How well do first-principles methods describe C8H5F3N2O (P-1)?

Volume
- calculated, r²SCAN+rVV10: 9.84 Å³/atom
- expt.: 10.94 Å³/atom (295 K, diffraction)